First-principles data

cubic Al4 As3 P1 (space group P-43m, #215) was studied in DFT-LDA, where its shear modulus (VRH average) equals 42.78 GPa, its Young's modulus E in the Hill approximation equals 108.8 GPa, its highest zone-center phonon frequency of the computed cell equals 402.1 1/cm, its mixing enthalpy with respect to F-43m AlP and F-43m AlAs equals 4.848 meV atom⁻¹, its isotropic Poisson ratio (VRH) equals 0.271 and its empirically estimated Vickers hardness equals 6.459 GPa.

wurtzite SiC (uniaxially strained by -2.4% along [0001]) was studied in DFT (PBEsol), where its mean transverse strain ε_trans equals 0.249 %.

SrFI (space group P4/nmm) was studied in GLLB-SC (remark: doubtful), where its orientationally averaged effective hole mass (harmonic average) equals 0.959 m₀.

half-Heusler TiNiGe was studied in AM05, where its atomic volume equals 14.5 Å^3/atom.

tetragonal Al3 B1 N2 P2 (space group P-4m2, #115) (uniaxial [001] strain of +2.4%, laterally clamped) was studied in r2SCAN meta-GGA, where its ΔE vs. the undeformed cell equals 5.068 meV atom⁻¹ and its uniaxial stress (+ tensile, − compressive) equals 5.425 GPa.

Within HSE06@PBE, rhombohedral LaAlO3 (under 8 GPa) is found to have a computed band gap of 5.80 eV. Experimentally, LaAlO3 (rhombohedral perovskite, R-3c) at ambient pressure has a band gap of 5.5 eV (single crystal, 300 K, VUV optical absorption).

Within PET-OMat-S (machine-learned potential), hexagonal Al1 Cu1 (space group P6_3/mmc, #194) is found to have a shear modulus (VRH average) of 37.13 GPa, a Young's modulus E in the Hill approximation of 99.98 GPa, a C11 of 153.7 GPa, a C12 of 105.9 GPa, a C13 of 56.38 GPa and a C33 of 232.7 GPa. In the lab, Al1 Cu1 (C2/m) shows a Young's modulus of 155 GPa.

PtS (space group P42/mmc) (+1% uniaxial strain along [001], other dimensions held) was studied in DFT (PBE) (remark: doubtful: the gap is so narrow that the bands may be crossed or inverted), where its computed band gap equals 0.12 eV. In experiments on unstrained PtS (P42/mmc), the optical gap is 1.4 eV (at an unstated temperature, by diffuse reflectance).

Within DFT (PBE), hexagonal N1 Ta1 (space group P6_3/mmc, #194) is found to have an average DOS within approximately ±0.2 eV of the Fermi level of 0.169 states/eV per atom and an average Fermi velocity of 4.078 10⁵ m/s.

Within RPBE, Cu (space group Fm-3m) (-1.6% biaxial strain in the (001) plane) is found to have a basal-plane ρλ of 6.935 10⁻¹⁶ Ω m², a bulk resistivity × MFP, c direction of 6.782 10⁻¹⁶ Ω m², a ΔE vs. the undeformed cell of 2.109 meV atom⁻¹ and a mean in-plane stress (negative in compression) of -2.229 GPa.

Within DFT (PBEsol), rock-salt ZrC (uniaxially strained by +3% along [110]) is found to have an average DOS within approximately ±0.2 eV of the Fermi level of 0.154 states/eV per atom, an average Fermi velocity of 5.407 10⁵ m/s, an unscreened plasma energy averaged over polarisation directions of 3.235 eV, a bulk resistivity × MFP, directional mean of 30.23 10⁻¹⁶ Ω m², a ΔE vs. the undeformed cell of 13.71 meV atom⁻¹ and a uniaxial stress (+ tensile, − compressive) of 11.35 GPa.

trigonal C1 Nb1 V1 (space group P3m1, #156) (cell parameters taken from TaNbC) was studied in r2SCAN meta-GGA, where its ρ(300 K) equals 46.6 micro-ohm cm.